DFT results

r²SCAN+U predicts that Na8Cu4Ti3SnO16 (#2) has a ρ_calc of 4.59 g/cm3 and an energy relative to the most stable decomposition products of 36 meV atom⁻¹.
r²SCAN predicts that the (103) surface of CoZn2Al6 (I4/mmm) (no spin) has a workfunction of 4.3 eV.
r²SCAN+rVV10 predicts that NbRhGe (F-43m) has a ρ_calc of 8.58 g/cm3, an energy relative to the most stable decomposition products of 34 meV atom⁻¹ and a cohesive energy (E_coh) of 6.21 eV atom⁻¹.
vdW-DF3-opt2 predicts that Y2InTe4 (P-3m1) (no spin) has a ρ_calc of 5.72 g/cm3 and an electronic density of states at the Fermi level N(E_F) of 0.59 per eV per atom.
r²SCAN predicts that Na2Zn9Al8 (P63/mmc) has an average interband ε_2 from 800 to 2500 nm of 86.5, a mean absorption cross section per unit volume of a small sphere in water at wavelengths from 700 to 1350 nm of 1.8 μm² per μm³ and a mean absorption cross section per unit volume of a small sphere in water at wavelengths from 400 to 700 nm of 6.0 μm² per μm³.
r²SCAN predicts that YZrO3 (11-1) (#5) (remark: may be polar) has a γ_surf of 1.2 J m-2.
r²SCAN predicts that B2 NiAl (Pm-3m) has a volume per atom of 12 Å³ per atom. Measurements on NiAl (Pm-3m) find a volume of 11.96 Å³/atom (diffraction).
r²SCAN predicts that NaCa3Bi2N4 (#47) has a volume per atom of 24 Å³ per atom.
r²SCAN+rVV10 gives BAsSe3 (#12) a ρ_calc of 4.83 g/cm3, an energy relative to the most stable decomposition products of 117 meV atom⁻¹ and a cohesive energy (E_coh) of 3.54 eV atom⁻¹.
r²SCAN+rVV10 gives GeIr2S3 (100) (#4) an ionization energy of 5.4 eV.
r²SCAN+rVV10 predicts that CsRbMgCd2Te4 (010) (#55) has a γ_surf of 0.3 J m-2.
r²SCAN gives Fe3CoSi4 (#144) a net magnetization of 0.4 μB per atom.
r²SCAN, at 300 K with vibrations predicts that ZrCu (P4/nmm) has a V(300 K) from r2SCAN with phonon contributions of 17.49 Å³ per atom.
anisotropic Eliashberg theory in r²SCAN predicts that fluorite-type NbH2 (spin-orbit: if heavy) has a T_c (anisotropic Eliashberg, r2SCAN, any SOC correction included) of 1.4 K.
r²SCAN predicts that RbNbO2F2 (#40) has a ρ_calc of 4.00 g/cm3 and a cohesive energy (E_coh) of 5.54 eV atom⁻¹.
PBEsol, with the gap widened to HSE06's predicts that Au2GaAlO4 (#164) (carriers: holes) has an electronic dielectric constant with a scissor shift to the HSE06 band gap of 7.0 and an ε_static (E_g widened to the HSE06 value) of 11.6.